Li3Mn3NiO8 (P-1); r2SCAN+U; theoretical Eg 0.77 eV
Fe7PdSe16 (R-3); DFT-r2SCAN; E_f -0.25 eV per atom
Ni7B3 (P63mc), interstitial P; DFT-r2SCAN (remark: with one B atom pushed out of its site, with the framework broken); single-atom phosphorus binding energy in the host -0.64 eV
antiperovskite InNTi3; DFT-r2SCAN; shear elastic modulus 68.5 GPa; Young's modulus of elasticity 179 GPa
SrAs2S4 (P1); r2SCAN+rVV10; shear elastic modulus 10 GPa; Young's modulus of elasticity 26 GPa
indium metaphosphate (InP3O9) (Cc); DFT-HSE06; theoretical smallest valence-to-conduction band separation at the same k-point 6.67 eV
zinc-blende gallium(III) antimonide; DFT-r2SCAN; theoretical smallest valence-to-conduction band separation at the same k-point 0.42 eV [experiment: band gap 0.68 eV (300 K)]
BiInTe (Pnma); DFT-HSE06; theoretical Eg 0.94 eV
CHf3S3(310) surface (I4132); DFT-r2SCAN; surface formation energy 0.90 J m⁻²
lanthanum tantalum oxynitride (LaTaON2) (Fmmm); DFT-HSE06; theoretical smallest valence-to-conduction band separation at the same k-point 1.67 eV [experiment: LaTaON2 (alloy, Imma): band gap 2.0 eV (optical measurement)]
Ca2SnO4 (Pbca); DFT-r2SCAN; shear elastic modulus 60 GPa; Young's modulus of elasticity 157 GPa
TlPdSe (Pnma); DFT-r2SCAN; magnetization M 0.00 μB/atom
AgAsPtS2 (Cmc21); r2SCAN+rVV10; compression modulus 107 GPa
BiFSe2Sr (P4/nmm); HSE06+D3; theoretical smallest valence-to-conduction band separation at the same k-point 0.91 eV; theoretical fundamental gap including spin–orbit effects 0.39 eV; calculated density 6.54 g/cm³; energy above the convex hull of competing phases 18 meV/atom
Al2CoZr6 (P-62m), O_{i} defect; DFT-r2SCAN; single-atom oxygen binding energy in the host 4.92 eV; volume occupied by a single inserted O atom 6.0 Å3; O-induced change in net cell magnetic moment (one atom added) -4.45 Bohr magnetons
Au7Rb3(201) surface (Cmmm); DFT-r2SCAN; surface formation energy 0.44 J m⁻²
ScWSi (Pnma), (102) surface; DFT-r2SCAN; surface formation energy 2.33 J m⁻²
Bi15Gd16O48Sb (R3); DFT-r2SCAN (remark: the magnetic order is undecided); largest site-resolved magnetic moment 6.85 Bohr magnetons; saturation magnetic polarisation Js 0.00 T; lowest energy among non-FM spin configurations, referenced to FM -3 meV per magnetic atom
Bi2S3 (R-3m), (0001) surface; DFT-r2SCAN (remark: on (0001), next to Bi and S); r2SCAN H2(g) dissociative chemisorption barrier 1.674 eV; ETS(H2 dissociation, r²SCAN) 1.67 eV; r2SCAN dissociative adsorption energy of H2 (adjacent fragments) 1.22 eV
Ir3O8Sr2 (R-3m), neutral V_{O} defect; DFT-r2SCAN; vacancy-induced change in total magnetic moment -0.06 Bohr magnetons
Al4CoGe2Sc2 (I4/mmm); DFT-r2SCAN; magnetization M 0.00 μB/atom
Ga3Ti4Zn(102) surface (Fmmm); DFT-r2SCAN; workfunction 4.15 eV
rubidium cadmium trichloride (RbCdCl3) (Pnma), (102) surface; r2SCAN+rVV10; surface formation energy 0.31 J m⁻²
Ni5Zn2Si (I4/mmm), (116) surface, no spin; DFT-r2SCAN; workfunction 4.64 eV
Ca8O48Te8Ti7Zr (P312); r2SCANh; mean atomic volume 12.8 A^3/atom
Hf2SbSc (I-4); DFT-r2SCAN; compression modulus 99 GPa
AgBe2Ti2 (P4/mbm), ISPIN = 1; DFT-r2SCAN; E_f -0.09 eV per atom
Fe5Ir7 (Cmmm); DFT-r2SCAN; magnetization M 0.18 μB/atom
La3BeInS7 (P63); DFT-r2SCAN; calculated density 4.54 g/cm³; energy above the convex hull of competing phases 76 meV/atom; cohesive energy per atom 5.09 eV per atom
Sr4HfO6 (R-3c); DFT-HSE06; theoretical smallest valence-to-conduction band separation at the same k-point 5.37 eV
Ni7O48PbTa16 (P-1); r2SCAN+U (remark: the magnetic order is undecided); largest site-resolved magnetic moment 1.72 Bohr magnetons; saturation magnetic polarisation Js 0.03 T; lowest energy among non-FM spin configurations, referenced to FM -3 meV per magnetic atom
nickel orthovanadate (Ni3V2O8) (Cmce); DFT-HSE06; theoretical Eg 3.80 eV [experiment: band gap 2.29 eV (Kagome staircase, single crystal, 300 K, optical absorption)]